First-principles data

Compound, Space group, System, Theory, Remark, Result, experiment
ordered Sc0.8In0.2N, "I4/m, #87", "neutral missing nitrogen atom (next to 1 In and 5 Sc), 30-site supercell, all Δμ = 0 relative to the elemental phases", MACE-MPA-0+D3(BJ) (machine-learned potential), -, formation energy 3.25 eV, -
beta-Si3N4, -, "sulfur-for-nitrogen substitution (site 2 of 2), 1 in every 16 substituted", PBE, doubtful: it includes the strain energy of another functional's geometry, substitutional energy 4.87 eV, -
InGa2Sb3, Cm, "(010) surface, 20.2 Å film", PBE, -, ionization potential 4.46 eV, -
ordered Ge0.5Si0.5O2, "P2_1/c, #14", -, PBE0+D3(BJ), -, calculated minimum direct band gap 5.372 eV, -
In5GaSe5S, "Cm, #8", -, PBE+D3(BJ), -, formation energy -0.51 eV atom⁻¹, -
LaMn2Si2, "I4/mmm, #139", "(101) surface, slab thickness = 7.4 Å", LDA, doubtful: it includes the strain energy of another functional's geometry, surface energy 1.89 J/m², -
Li2GaAlO4, C2/m, "neutral Al vacancy, 32-atom cell", PBEsol, -, cell spin magnetic moment 3 μ_B; largest local spin magnetic moment μ_spin 0.355 μ_B, -
NbWSi4, "Cmmm, #65", -, vdW-DF-cx, doubtful: it includes the strain energy of another functional's geometry, formation energy -0.45 eV atom⁻¹, -
ZnCd5Te6, "P31m, #157", "neutral zinc-on-cadmium antisite (site 2 of 2), cell size N_atoms = 36", r²SCAN+D4, -, calculated largest E_g near the Fermi energy 1.359 eV; calculated HOMO-LUMO energy gap ΔE_HL 1.359 eV, -
Zn3S2Se, "Cm, #8", -, r²SCAN+D3(BJ)-ATM, -, volume per atom 20.3 Å³/atom, -
TlI, -, "(110) film, about 15 Å thick", WC, -, ionization potential 5.38 eV, -
ordered Ga0.5Al1.5O3, "R-3, #148", "(11-20) surface, slab thickness = 9.7 Å", PBE, -, calculated minimum direct band gap 3.164 eV, "Ga0.5Al1.5O3 (alloy, R-3c): band gap = 7.88 eV (film, XPS energy-loss onset)"
hcp Os, -, "neutral carbon interstitial, cell size N_atoms = 36", PBEsol, -, largest atomic shift in the host crystal 0.108 Å, -
IrNiSi2, "Pmm2, #25", "(110) surface, slab thickness = 4.5 Å", PBEsol, -, work function φ 5.11 eV, -
CoNiGe2, "Pmc2_1, #26", "(010) surface, slab thickness = 5.9 Å", PBEsol, -, work function φ 4.42 eV, -
BiSb3SeTe5, "Cm, #8", "phosphorus-for-selenium substitution, 1 in every 4 substituted", PET-MAD-S 1.6+D3(BJ) (machine-learned potential), -, substitutional energy 1.29 eV, -
Al2B2P3N, P-6m2, -, LDA, -, effective mass of electrons 0.26 m_0, -
ordered Sr0.5Ca0.5Zn2P2, "C2/m, #12", "(010) surface, slab thickness = 4.0 Å", r2SCAN, -, conduction band minimum below the vacuum level 2.48 eV, -
RuFe2Ni, P4/mmm, "(110) surface, 8.4 Å film", PBE, -, density of states N(E) averaged over approximately E_F ± 0.2 eV 1.455 states/eV per atom; spin polarisation in the vicinity of the Fermi level 0.86 %; largest local spin magnetic moment μ_spin 2.920 μ_B, -
B2 CoFe, "Pm-3m, #221", "neutral missing cobalt atom, cell size N_atoms = 32", PW91, doubtful, density of states N(E) averaged over approximately E_F ± 0.4 eV 0.747 states/eV per atom; spin polarisation in the vicinity of the Fermi level -59.89 %, -
ordered ZnS0.75Te0.25, "P3m1, #156", "(11-20) surface, slab thickness = 9.8 Å", PBE0@PBE, -, calculated energy gap 3.29 eV, -
ZrS, -, "thin film exposing the (110) face, t ≈ 8 Å, outermost S atoms replaced with O", PBEsol, -, work function φ 2.74 eV, -
ordered Mg0.2Zn0.8Te, "Cm, #8", "neutral missing tellurium atom (site 4 of 5), 30-site supercell, all Δμ = 0 relative to the elemental phases", MACE-MPA-0 (machine-learned potential), -, formation energy 2.91 eV, -
CaZrNb2O8, "C2, #5", "neutral missing oxygen atom (site 1 of 4), 24-site supercell, all Δμ = 0 relative to the elemental phases", PBE, -, formation energy 5.39 eV, -
ordered K0.8Na0.2Cl, "Immm, #71", -, PET-OMAD-S (machine-learned potential), -, volume per atom 28.8 Å³/atom, -
CuAl2S4, -, "neutral missing aluminum atom (4-fold site) in a sheet, cell size N_atoms = 28", PBE+D3, doubtful, density of states N(E) averaged over approximately E_F ± 0.4 eV 0.556 states/eV per atom, -
TiCrP, "P-62m, #189", "(10-10) surface, slab thickness = 16.5 Å", PET-OMat-S (machine-learned potential), -, surface energy 2.36 J/m², -
TiW3, "Fm-3m, #225", -, PBEsol, -, ρ_calc 16.03 g cm⁻³; average nearest-neighbor distance 2.722 Å; unit-cell edge length a 6.286 Å; average distance from W to its 8 nearest neighbors 2.722 Å; average distance from Ti to its 8 nearest neighbors 2.722 Å, -
BiSb3Se3Te3, Pm, "sheet, 2 layers", PET-OMat-S+D3(BJ) (machine-learned potential), -, cleaving energy 0.41 J/m², -
ordered Sn0.2Ge0.8Te, "R3m, #160", -, LDA, -, Hill shear modulus 31.93 GPa; Young's modulus (Voigt–Reuss–Hill average) 77.22 GPa; elastic stiffness constant C11 104.2 GPa; elastic stiffness constant C12 20.13 GPa, -
Heusler ZrCo2Sn, "Fm-3m, #225", "(110) surface, slab thickness = 6.6 Å", PBEsol, -, average nearest-neighbor distance 2.571 Å; slab thickness between the outermost nuclei 4.617 Å; minimum nearest-neighbour distance 2.486 Å, -
antifluorite Na2O, -, "(111) surface, slab thickness = 19.2 Å", PBE, -, calculated minimum direct band gap 1.739 eV, -